DFT results

MgHg2MnTe4 (P-4m2)
functional: EV93
remark: not the ground state
net spin moment: 0.6 Bohr magnetons per atom

CoPdCu2In (P3m1), fixed CoPdAu2In cell
functional: mBEEF
net spin moment: 0.4 Bohr magnetons per atom

YMnPb (P63/mmc), fixed ScMnPb cell
functional: vdW-DF
net spin moment: 1.0 Bohr magnetons per atom

CrRh4 (I4/m), -1% uniaxial strain along [100]
functional: AM05+SOC
net spin moment: 0.3 Bohr magnetons per atom

AuNi3 (Pm-3m), on the lattice of AuCu3
functional: HISS
net spin moment: 0.6 Bohr magnetons per atom
observed: unstrained Ni0.75Au0.25 (alloy, Fm-3m): saturation moment per atom = 0.32 μB (quenched solid solution, from saturation magnetisation extrapolated to 0 K)

CdVO3 (Cmcm)
functional: r2SCAN+D3(BJ)-ATM
net spin moment: 0.2 Bohr magnetons per atom
observed: CdVO3 (Pnma): net moment = 0.2 μB/atom (roughly, at 2 K, by SQUID magnetometry, on a polycrystal)

Co3CuAl2 (P4mm), -1.5% biaxial strain in the (001) plane
functional: optB88-vdW
net spin moment: 0.4 Bohr magnetons per atom

Sc3Co2Ga (P4/mmm), under uniaxial strain of -1.2% in the [001] direction
functional: optB86b-vdW
net spin moment: 0.1 Bohr magnetons per atom

TiCo2Al2 (I4/mmm)
functional: PBEsol
net spin moment: 0.5 Bohr magnetons per atom

MnFe5P (P4/mmm)
functional: r2SCAN
remark: doubtful: it relaxed to a cell whose proportions differ from the given one's by over 8%
net spin moment: 2.4 Bohr magnetons per atom

CaRuO4 (I41/a)
functional: optB88-vdW
net spin moment: 0.0 Bohr magnetons per atom

FeCo3Ni2 (P2/m)
functional: optB86b-vdW
net spin moment: 1.4 Bohr magnetons per atom

CrIr3 (Pm-3m)
functional: HSEsol
net spin moment: 0.4 Bohr magnetons per atom

LiFeI4 (I-4)
functional: HISS
remark: not the ground state
net spin moment: 0.8 Bohr magnetons per atom

Gd3ScO (Pm-3m), -2.4% equibiaxial strain in (001)
functional: rMS-RPBEl
remark: not the ground state
net spin moment: 4.4 Bohr magnetons per atom

LiCo2Si (Fm-3m), fixed MnCo2Si cell
functional: SCAN
net spin moment: 0.0 Bohr magnetons per atom